Crystal, Symmetry, System, Method, Remark, Result, expt.
BeCu2GeS4, "Fmm2, No. 42", -, DFT-PBEsol, doubtful: it relaxed to a cell whose proportions differ from the given one's by over 8%, atomic volume 16.8 Å³ per atom, -
AgSi2Sb2As, "Cc, No. 9", -, DFT-r2SCAN, -, atomic volume 26.3 Å³ per atom, -
BaSrZr3O8, Cm, -, BLYP, doubtful, reciprocal of the direction-averaged inverse hole effective mass 3.307 m_e, -
Mg2VO3, "Immm, No. 71", +2% uniaxial strain along [010], DFT-HSE06, -, net magnetic moment μ 0.00 μ_B/atom, -
HgS, "R3m, No. 160", -, MACE-MPA-0 (machine-learned potential), -, atomic volume 27.2 Å³ per atom, HgS (F-43m): volume 25.05 Å³/atom (diffraction)
anticotunnite Li2O, -, -, rigid-ion Morse (force field), -, atomic volume 7.8 Å³ per atom, Li2O (Fm-3m): volume 8.22 Å³/atom (diffraction)
Si2CN4, "Aea2, No. 41", -0.5% uniaxial strain along [010], DFT-r2SCAN, doubtful, reciprocal of the direction-averaged inverse hole effective mass 1.968 m_e, -
BaAg2IrF8, "P2/m, No. 10", +1.5% biaxial strain in the (100) plane, DFT-r2SCAN, -, calculated band-gap energy 0.00 eV, -
Ca3As2, P63/mmc, -, GW (G0W0@r²SCAN), -, calculated band-gap energy 2.38 eV, -
Sc3Au2In, "P4/mmm, No. 123", -, DFT-PBEsol, -, lowest optical phonon frequency at Γ (imaginary shown as negative) 50.62 cm^-1, -
PbCd4S3Se2, C2/m, -, PET-OMat-S (machine-learned potential), -, enthalpy of formation -0.50 eV atom⁻¹, -
Mn3Sn2, Pnma, -0.75% biaxial strain in the (001) plane, DFT-HSE06, -, net magnetic moment μ 2.50 μ_B/atom, -
V3Cr3Sb2, "R32, No. 155", at 20 GPa, WC, -, density of states within about 0.2 eV of the Fermi energy 0.724 states/eV per atom, -
Mg2Ti2Ir2InAl, P-4m2, "+1% biaxial strain in the (001) plane, other dimensions held", DFT-HSE06, -, E_onset (α = 10 μm⁻¹) 1.909 eV; reflectance R at λ = 589 nm 50.56 %; real part of the complex refractive index at 589 nm 5.687; imaginary part of the refractive index at 589 nm 1.139; real part of the complex refractive index at 193 nm 1.766; imaginary part of the refractive index at 193 nm 2.793, -
LaC2, "Fm-3m, No. 225", -, HSEsol, -, calculated band-gap energy 0.00 eV, "LaC2 (phase not stated): band gap 0 eV (a metal, no gap)"
K2CdPb, "Cmcm, No. 63", -, SG4, -, bulk modulus 13 GPa, -
Mg3Hg2SeTe4, "R3m, No. 160", -, TASK, -, calculated band-gap energy 1.19 eV, -
BP, "P63/mmc, No. 194", -, B1WC, -, calculated band-gap energy 1.32 eV, "BP (zinc blende, F-43m): band gap 2.0 eV"
SrCaTi2O6, I-42m, on the lattice of SrCaHf2O6, DFT-r2SCAN, doubtful, reciprocal of the direction-averaged inverse hole effective mass 1.770 m_e, -
C4H10F4SiS2, "P21/c, No. 14", -, r²SCAN+rVV10+SOC, -, atomic volume 9.7 Å³ per atom, -
HgBe7S5Se3, "P3m1, No. 156", -, DFT-r2SCAN, -, calculated band-gap energy 1.46 eV, -
CsBiS2, "R3m, No. 160", -, DFT-HSE06, -, effective mass of electrons 0.25 m_e, -
BAlN2, Pca21, "+3% biaxial strain in the (001) plane, other dimensions held", TPSS, -, reciprocal of the direction-averaged inverse hole effective mass 0.670 m_e; energy relative to the unstrained structure 29.10 meV/atom; average of the two in-plane principal stresses (tension taken as positive) 18.60 GPa, -
Sr4ZnCdSi4O2S12, "P-4, No. 81", +2% uniaxial strain along [100], DFT-HSE06, -, atomic volume 23.3 Å³ per atom, -